Calculations on a neutral Ar interstitial in CaCu2SiS4 (space group I-42m) (32-atom cell, from the pure elements) with DFT (r2SCAN) yield a ΔE$_f$ of 3.11 eV.

Calculations on orthorhombic AlGaNiO$_4$ (space group Imma) with PBEsol+DMFT (remark: not the ground state) yield a largest long-lived d-shell local moment in the paramagnetic state of 1.861 Bohr magnetons and a largest unscreened (instantaneous) d-shell local moment of 1.897 Bohr magnetons.

With r2SCAN-L, we obtain for tetragonal argentic fluoride (space group I4/mcm) (remark: doubtful: the gap is so narrow that the bands may be crossed or inverted) a calculated minimum direct band gap of 0.208 eV. Experiment gives AgF2 (alpha-AgF2, Pbca) a band gap of 2.2 eV (ceramic, spectroscopic ellipsometry).

With DFT (r2SCAN), we obtain for a neutral Ga vacancy in YGa3 (space group Pm-3m) (32-atom cell, Y-rich) a ΔE$_f$ of 0.25 eV.

Calculations on a two-dimensional crystal of rhombohedral SnMgGe$_2$O$_6$ (space group R3) (thickness of 3 layers) with DFT-PBEsol (remark: doubtful) yield a conduction band minimum below the vacuum level of 2.94 eV.

With DFT (r2SCAN), we obtain for Au substituting for Rh in Mg4RhCu3 (space group P4/mmm) (1 in 4) a lattice parameter a of 4.413 Å, a unit-cell parameter c of 6.257 Å, an average distance from the dopant site to its 8 nearest neighbors of 2.737 Å and a change in cell volume per atom of 1.299 %.

With optB86b-vdW, we obtain for monoclinic Pt$_2$Co$_2$Pd$_4$Fe (space group C2/m) an electronic DOS in a window of about ±0.4 eV centered on the Fermi energy of 1.109 states/eV per atom, a spin polarisation of the electronic states near the Fermi level of -51.22 % and a largest on-site spin moment of 3.019 Bohr magnetons.

With PET-OMat-S (machine-learned potential), we obtain for Mg2LaPd2 (space group I4/mmm) an atomic volume of 21.8 Å³/atom.

With r2SCAN+D3(BJ)+SOC, we obtain for a (100) slab of tetragonal SnPt$_2$MgSr (space group I-4m2) (6.5 Å thick film) a vacuum work function of 3.62 eV.

With DFT (r2SCAN), we obtain for a Cr atom occupying a Ti lattice site in trigonal PdTiGe (space group P31m) (site fraction 1/9) an electronic DOS in a window of about ±0.4 eV centered on the Fermi energy of 0.606 states/eV per atom, a spin polarisation of the electronic states near the Fermi level of 5.22 %, a net spin magnetization integrated over the cell of 1.923 Bohr magnetons and a largest on-site spin moment of 3.603 Bohr magnetons.

Calculations on a (11-20) slab of trigonal BeSrSbH (space group P3m1) (12.6 Å thick film) with HISS+SOC yield a conduction band minimum below the vacuum level of 2.83 eV.

With DFT (r2SCAN), we obtain for Sc substituting for Ba in trigonal BaSi2 (space group P-3m1) (16.7% Sc) an electronic DOS in a window of about ±0.4 eV centered on the Fermi energy of 0.273 states/eV per atom.

Calculations on a (100) slab of tetragonal SnRu$_2$U$_2$ (space group P4/mbm) (3.7 Å thick film) with r2SCAN+SOC yield a vacuum work function of 3.11 eV.

Calculations on P substituting for O (site 2 of 4) in MgZrTa2O8 (space group P2) (1 in 16) with N12 yield a net spin magnetization integrated over the cell of 1 Bohr magnetons and a largest on-site spin moment of 0.278 Bohr magnetons.

With DFT-PBEsol, we obtain for monoclinic MoGe$_2$O$_6$ (space group C2/c) an atomic volume of 13.4 Å³/atom.

Calculations on Cu21SiGe2 (space group Immm) with vdW-DF2 (remark: doubtful: it includes the strain energy of another functional's geometry) yield a formation energy from the elements of 0.17 eV per atom.

Calculations on hexagonal Sn$_2$RuZr$_6$ (space group P-62m) with SOGGA yield an electronic DOS in a window of about ±0.4 eV centered on the Fermi energy of 1.015 states/eV per atom.

With DFT (r2SCAN), we obtain for tetragonal Al$_8$Ag (space group I4/mmm) a calculated E$_g$ of 0.00 eV.

Calculations on MgRhGa (space group P31m) with HSEsol yield an electronic DOS in a window of about ±0.4 eV centered on the Fermi energy of 0.306 states/eV per atom.

With optB88-vdW, we obtain for a Cu atom occupying a Co lattice site in orthorhombic AlCo$_2$YC (space group Cmcm) (site fraction 1/12) an electronic DOS in a window of about ±0.4 eV centered on the Fermi energy of 0.574 states/eV per atom.

Calculations on the neutral N vacancy (next to 3 Ca and 3 Nb) in rhombohedral Nb$_3$HfCa$_4$N$_8$ (space group R-3m) (periodic cell with 32 atoms) with DFT (r2SCAN) yield a mean outward displacement of first-shell atoms from the defect site of 0.069 Å and a maximum displacement of a host atom from its unrelaxed position of 0.108 Å.

Calculations on a neutral native I interstitial in rhombohedral germanium(II) iodide (space group R-3m) (periodic cell with 36 atoms) with DFT (LDA) (remark: doubtful) yield a net spin magnetization integrated over the cell of 0.105 Bohr magnetons and a largest on-site spin moment of 0.047 Bohr magnetons.

With hybrid DFT (HSE06), we obtain for orthorhombic MnCuRbTe$_2$ (space group F222) a calculated E$_g$ of 1.77 eV.

With r2SCAN+D3(BJ)+SOC, we obtain for the (100) surface of BaZn2AlSn (space group I4mm) (4.6 Å film) a vacuum work function of 3.46 eV.

Calculations on a (010) slab of orthorhombic thallous triiodide (space group Pnma) (15.5 Å thick film) with hybrid DFT (HSE06) yield a surface energy γ of 0.03 J/m2.

With DFT-PBEsol, we obtain for cubic Sn$_4$Tl$_4$Ca$_4$LiNa$_3$ (space group P-43m) an elastic Debye temperature θ$_D$ of 217.0 K.

With SevenNet-l3i5 (machine-learned potential), we obtain for a W atom occupying a Ta lattice site (12-fold site) in tetragonal Ta$_3$B$_2$ (space group P4/mbm) (site fraction 1/18) a substitution energy of 0.05 eV.

With DFT (r2SCAN), we obtain for a (100) slab of tetragonal Ni$_2$ScGe$_2$ (space group I4/mmm) (5.8 Å thick film) an electronic DOS in a window of about ±0.2 eV centered on the Fermi energy of 0.665 states/eV per atom.

With hybrid DFT (HSE06), we obtain for a Ba atom occupying a K lattice site in rhombohedral potassium iodate (space group R3c) (site fraction 1/8) a calculated widest gap in the density of states around E$_F$ of 3.028 eV and a calculated energy gap between occupied and unoccupied states of 0.000 eV. Experimentally, undoped KIO3 (P1) has an optical gap of 4.02 eV (single crystal, 298 K, optical absorption edge).

Calculations on a neutral Au-on-Pt antisite (site 1 of 2) in Pt4AuZn10 (space group C2/m) (45-atom cell) with DFT-PBEsol yield an electronic DOS in a window of about ±0.4 eV centered on the Fermi energy of 0.327 states/eV per atom.

With DFT-PBEsol, we obtain for a (11-20) slab of rhombohedral Bi$_2$SbTe (space group R-3m) (6.9 Å thick film) an avg. NN distance r$_{NN}$ of 3.099 Å, a film thickness t from the outermost nuclear positions of 4.468 Å and a separation of the closest pair of atoms of 3.080 Å.

With DFT-PBEsol, we obtain for a neutral Al vacancy (15-fold site) in Fe5Al3B2 (space group P4/mbm) (40-atom cell, from the pure elements) a ΔE$_f$ of 3.53 eV.